tetragonal BaO2 in I4/mmm, +0.75% uniaxial strain along [110]
functional: r2SCAN+D4
volume: 16.5 Å³ per atom
observed: unstrained BaO2 (I4/mmm): volume 16.52 Å³/atom (diffraction)

H2S3SeY2 in Pm
functional: r2SCAN+D3(BJ)
volume: 21.9 Å³ per atom

Ca2MgO3 in Immm, at 1.5 GPa
functional: PBEsol
volume: 12.1 Å³ per atom

Cd5OTe4 in I-4m2
functional: r2SCAN+D3(BJ)
volume: 29.5 Å³ per atom

S2SnZn in P3m1
functional: r²SCAN
volume: 23.2 Å³ per atom

CaIn5Pt in P4/mmm
functional: LDA
volume: 22.4 Å³ per atom

Ca2NbO6Sc in Fm-3m
functional: PBEsol
volume: 12.7 Å³ per atom

ZrGeO4 in Cmmm, -3% biaxial strain in the (001) plane
functional: WC
volume: 10.7 Å³ per atom
observed: unstrained ZrGeO4 (I41/a): volume 10.41 Å³/atom (diffraction)

WMoSi2C4 in P3m1
functional: HSE06
volume: 11.4 Å³ per atom

B2HfPt2 in I4/mmm
functional: MACE-MPA-0 (machine-learned potential)
volume: 12.4 Å³ per atom

Cs2NaZnF6 in Fm-3m, at 4 GPa
functional: PBEsol
volume: 15.1 Å³ per atom

Li2HfZn2In in I4/mmm
functional: PBEsol
volume: 16.3 Å³ per atom